Within SevenNet-l3i5 (machine-learned potential), Nb1 S5 Ta1 [I4mm] (remark: doubtful: it relaxed to a cell whose proportions differ from the given one's by over 8%) is found to have a formation energy of -0.52 eV/atom.
Within revTPSS, Zr3WGe3Si5 [P2] (+2.25% shear strain between [010] and [100]) is found to have a density of states N(E) averaged over approximately EF ± 0.4 eV of 0.283 states/eV per atom.
Within DFT-PBEsol, Fe4CoPd [Pm] (on the lattice of Fe4CoNi) is found to have a net magnetic moment μ of 1.95 μ_B/atom.
Within DFT-PBE, PdPtNi2 [P4mm] (on the lattice of CoPtNi2) is found to have a Drude plasma energy ħω_p along the c axis of 5.463 eV, a directionally averaged resistivity–mean free path product of 6.380 10⁻¹⁶ Ω m², an ab-plane ρ × λ of 5.739 10⁻¹⁶ Ω m² and a (ρλ)_c of 8.217 10⁻¹⁶ Ω m².
NbRu2Co [P4/mmm] was studied in DFT-PBEsol, where its density of states N(E) averaged over approximately EF ± 0.2 eV equals 1.083 states/eV per atom, its Fermi-surface average of vF equals 4.054 10⁵ m/s, its shear modulus (VRH average) equals 134.0 GPa, its Hill Young's modulus EH equals 347.6 GPa, its C11 equals 396.1 GPa and its C12 equals 221.6 GPa.
Within DFT (LDA), Nb2 O6 Pb1 Ta1 [Amm2] (remark: doubtful) is found to have a density of states N(E) averaged over approximately EF ± 0.2 eV of 0.340 states/eV per atom.
As2 Ga3 P1 [I-4m2] (cell parameters taken from In3PAs2) was studied in GFN1-xTB (tight binding), where its bulk modulus equals 27 GPa.
Ag1 Ba2 Sb1 [Fm-3m] was studied in DFT-PBE, where its unit cell dimension a equals 8.350 Å, its ρ_calc equals 5.754 g/cm3, its average nearest-neighbor distance equals 3.616 Å, its minimum distance from Sb to its nearest neighbors equals 3.616 Å and its longest Sb bond length in the first coordination shell equals 3.616 Å.
Ag1 In2 N1 [P4/mmm] was studied in LAK (remark: doubtful), where its Fermi-surface average of vF equals 4.628 10⁵ m/s.
Within DFT-PBE, marcasite-type ruthenium ditelluride (+2.4% uniaxial strain parallel to [100]) is found to have a unit cell dimension a of 5.494 Å, a unit-cell edge length b of 6.463 Å, a lattice parameter c of 4.043 Å, a ρ_calc of 8.242 g/cm3, an average nearest-neighbor distance of 2.666 Å and a minimum distance from Te to its nearest neighbors of 2.666 Å. In the lab, RuTe2 (Pnnm) shows a = 5.292, b = 6.404, c = 4.012 Å (diffraction, on the paper's own axes). In the lab, unstrained RuTe2 (pyrite, Pa-3) shows a density of 9.066 g/cm³.
C2 Mn3 Pr1 [P6/mmm] (cell parameters taken from PrRu3C2) was studied in DFT-PBE, where its spin polarization near the Fermi level equals 17.20 % and its largest local magnetic moment (spin contribution) equals 1.730 Bohr magnetons.
Within DFT-PBE, C1 Ge1 Mn3 [I4/mcm] is found to have a cell volume per atom of 11.2 Å³/atom. As measured, it has a volume of 11.68 Å³/atom (diffraction).
Within PET-OMat-S (machine-learned potential), TiAlNb5Ru7 [Amm2] is found to have a lowest ω_opt(Γ) (< 0 if imaginary) of -57.18 1/cm.
Within DFT-r2SCAN, Hf1 N3 Ru2 [P-3m1] is found to have a density of states N(E) averaged over approximately EF ± 0.2 eV of 0.612 states/eV per atom.
Within GFN1-xTB (tight binding), C4 Mo1 Si3 [Cm] (-3% uniaxial strain parallel to [001]) (remark: doubtful: the average over energy may be far from the value at the Fermi level itself, and can even change the other way) is found to have a density of states N(E) averaged over approximately EF ± 0.4 eV of 0.206 states/eV per atom.
zinc(II) oxide (+1.5% isotropic strain within the (0001) plane) was studied in DFT-PBE, where its strain energy Es equals 3.523 meV/atom and its avg. in-plane stress (+ = tension) equals 3.010 GPa.
Within DFT-PBE, rock-salt YbS [Fm-3m] (remark: doubtful) is found to have a cell volume per atom of 22.6 Å³/atom. In experiments on YbS (Fm-3m), the volume is 22.87 Å³/atom (diffraction).
Within MEAM (force field), titanium mononitride [P6_3/mmc] (-2% uniaxial strain parallel to [11-20]) is found to have a cell volume per atom of 9.5 Å³/atom. In experiments on unstrained TiN (Fm-3m), the volume is 9.49 Å³/atom (diffraction).
N2 Sn1 V1 [R-3m] was studied in PET-OMat-S (machine-learned potential) (remark: without LO-TO splitting), where its highest phonon wavenumber at q = 0 (without LO–TO splitting) equals 533 1/cm.
Cs4 S5 V2 [Cm] was studied in DFT-PBEsol, where its unit cell dimension a equals 11.85 Å, its unit-cell edge length b equals 7.844 Å, its lattice parameter c equals 9.441 Å, its ρ_calc equals 3.013 g/cm3, its average nearest-neighbor distance equals 2.626 Å and its β (conventional cell) equals 94.19 °.
ZrSnO4 [C2] (on the lattice of GeSnO4) was studied in DFT-HSE06, where its calculated VBM–CBM gap equals 4.31 eV.
hcp cobalt [P6_3/mmc] was studied in WC, where its net magnetic moment μ equals 1.54 μ_B/atom. Experimentally, Co (P63/mmc) has a saturation moment per atom of 1.72 μB (extrapolated to 0 K).
A sheet of MnGaAlS4 (+4.5% uniaxial strain in its plane, at right angles to a shortest lattice vector) was studied in DFT-PBEsol, where its density of states N(E) averaged over approximately EF ± 0.2 eV equals 0.240 states/eV per atom, its spin polarization near the Fermi level equals 20.01 % and its largest local magnetic moment (spin contribution) equals 3.984 Bohr magnetons.
Within DFT-PBEsol, an ultrathin sheet of Ag2 Ga2 S1 Se1 Te2 (remark: doubtful) is found to have a workfunction of 4.93 eV.
Within DFT-PBEsol, Al2 In1 O6 Y1 [R32] is found to have a lowest ω_opt(Γ) (< 0 if imaginary) of -99.03 1/cm and a relative permittivity εr (electronic contribution, averaged over directions) of 4.478.
C3 Ta4 [R3m] was studied in DFT-r2SCAN, where its density of states N(E) averaged over approximately EF ± 0.2 eV equals 0.203 states/eV per atom.
Cd1 Ge1 La2 O6 [P4/mmm] was studied in DFT-PBE, where its cell volume per atom equals 13.6 Å³/atom.
Hf1 Nb1 O8 Ru2 [C2/m] was studied in DFT-PBE, where its net magnetic moment μ equals 0.16 μ_B/atom.
ordered Ge0.625Si0.375 [Pmm2] (-1.5% uniaxial strain parallel to [100]) was studied in DFT-PBEsol, where its strain energy Es equals 2.167 meV/atom and its uniaxial tensile stress (negative in compression) equals -2.148 GPa.
Within PET-MAD-S 1.6 (machine-learned potential), F4 Ga1 Tl1 [I-4m2] is found to have a C44 of 13.19 GPa, a Poisson's ratio from the Hill-averaged bulk and shear moduli of 0.326, a polycrystalline P-wave velocity of 2.724 km/s, a S-wave velocity of the polycrystalline material of 1.383 km/s and a Debye temperature ΘD from the average sound velocity of 178.8 K.
Within DFT-PBEsol, H1 Na1 O6 V2 [R3] is found to have a formation energy of -2.00 eV/atom.
ordered PbS0.25Se0.75 [Pmm2] (initial symmetry Pmm2) was studied in rev-vdW-DF2 (remark: doubtful), where its reciprocal of the direction-averaged inverse hole effective mass equals 0.124 m₀.